Simulation summary

hexagonal-diamond Ge (+1.6% uniaxial deformation along [11-20]) was studied in DFT-PBEsol, where its lowest optical phonon at the zone centre (negative if imaginary) equals 47.24 cm⁻¹.
Within MACE-MPA-0+D3(BJ) (machine-learned potential), spinel CdGa<sub>2</sub>O<sub>4</sub> is found to have a volume of 11.6 Å³ per atom.
Within GFN1-xTB (tight binding), rhombohedral graphite (C) (space group R-3m) (initial structure: R-3m, variant 2) is found to have an energy relative to the P63/mmc structure of -2.86 meV/atom.
Within MACE-MPA-0 (machine-learned potential), SnO (space group Fm-3m) (remark: doubtful: it includes the strain energy of another functional's geometry) is found to have a formation energy of -0.92 eV per atom. Experiment gives SnO (P4/nmm) a formation enthalpy of -280.7 kJ/mol, or -1.455 eV/atom (298 K).
LaCu2Si2 (space group I4/mmm) (+4.5% uniaxial strain along [110]) was studied in DFT (r2SCAN), where its density of states within about 0.2 eV of the Fermi level equals 0.280 states/eV per atom, its energy relative to the unstrained cell equals 13.40 meV/atom and its uniaxial stress, positive in tension equals 5.646 GPa.
Within DFT (LDA), PtAuIn2Ge2 (space group R-3m) is found to have a theoretical band gap of 0.00 eV.
CdMgSn<sub>2</sub>O<sub>6</sub> (space group R3) ((11-20) in-plane biaxial strain of -2.4%) was studied in DFT-PBE, where its hole mass (harmonic mean over directions) equals 2.186 m_e, its energy relative to the unstrained cell equals 10.37 meV/atom and its mean in-plane stress, positive in tension equals -5.706 GPa.
ZnHgS<sub>2</sub> (space group P3m1) (lattice fixed to that of CdHgS<sub>2</sub>) was studied in DFT-PBE, where its mean distance to the nearest neighbour equals 2.512 Å and its mean distance from the Zn site to its 4 nearest neighbours equals 2.520 Å.
Within rev-vdW-DF2, WOSe (space group P-6m2) (-4.5% uniaxial deformation along [0001]) is found to have a volume of 15.1 Å³ per atom.
Within HSE03, Pb2HfRuO6 (space group I4/m) (+2.4% biaxial strain in the (110) plane) is found to have a magnetic moment of 0.20 μB per atom.
Within DFT-PBE, AgLaTe<sub>2</sub> (space group R-3m) is found to have an electron effective mass of 0.64 electron masses.
Within DFT-PBE, Fe<sub>3</sub>Si (space group Pm-3n) is found to have a formation energy of -0.26 eV per atom. In experiments on Fe3Si (Fm-3m), the formation enthalpy is -93.8 kJ/mol (298 K).
P<sub>4</sub>S<sub>5</sub> (space group P2<sub>1</sub>/m) (-0.75% uniaxial deformation along [001]) was studied in rev-vdW-DF2 (remark: doubtful), where its hole mass (harmonic mean over directions) equals 1.872 m_e.
Within PET-OMat-S (machine-learned potential), Ga<sub>3</sub>AlN<sub>4</sub> (space group Cm) ((001) in-plane biaxial strain of -1%) is found to have a volume of 11.3 Å³ per atom.
Within DFT-PBE, Na<sub>2</sub>TaNbO<sub>6</sub> (space group R-3) (remark: without LO-TO splitting) is found to have a highest zone-center phonon of 901 cm⁻¹.
Within DFT-PBEsol, SnTiC<sub>2</sub> (space group R-3m) ((0001) in-plane biaxial strain of -1.2%) is found to have a strain normal to the (0001) plane of 0.694 %.
VCr<sub>2</sub>N<sub>3</sub> (space group P-6m2) was studied in DFT-PBEsol, where its volume equals 8.0 Å³ per atom.
Within DFT (LDA), rock-salt TiC (space group Fm-3m) is found to have a Poisson's ratio (Hill average) of 0.217, a longitudinal speed of sound in a polycrystal of 10.44 km/s, a transverse speed of sound in a polycrystal of 6.280 km/s and an elastic Debye temperature of 971.6 K. In experiments on TiC (Fm-3m), the Poisson's ratio is 0.19 (face centered cubic), the longitudinal speed of sound is 10.03 km/s (298 K), the transverse speed of sound is 6.1 km/s (ceramic, 96% dense, pulse-echo ultrasonic) and the Debye temperature is 935 K (single crystal, 295 K, from elastic constants, ultrasonic coherent pulse/cw velocities along [110]).
Sc<sub>2</sub>InN<sub>3</sub> (space group Immm) was studied in DFT-PBEsol (remark: doubtful: it includes the strain energy of another functional's geometry), where its formation energy equals -1.31 eV per atom.
Within DFT (r2SCAN), FeMn<sub>2</sub>CSn (space group P4/mmm) (at 4 GPa) is found to have a magnetic moment of 1.74 μB per atom.
Within RPBE, HgMnS<sub>2</sub> (space group Cm) is found to have a magnetic moment of 0.00 μB per atom.
Within DFT (r2SCAN), Co<sub>3</sub>Ir (space group Pmm2) ((001) in-plane biaxial strain of +3%) is found to have a magnetic moment of 1.65 μB per atom.
CuCrHfSe4 (space group P2/m) was studied in SCAN, where its largest spin moment on one atom equals 3.044 μB.
Mg<sub>2</sub>YPO<sub>2</sub> (space group I4/mmm) was studied in DFT-PBEsol, where its density of states within about 0.2 eV of the Fermi level equals 0.019 states/eV per atom.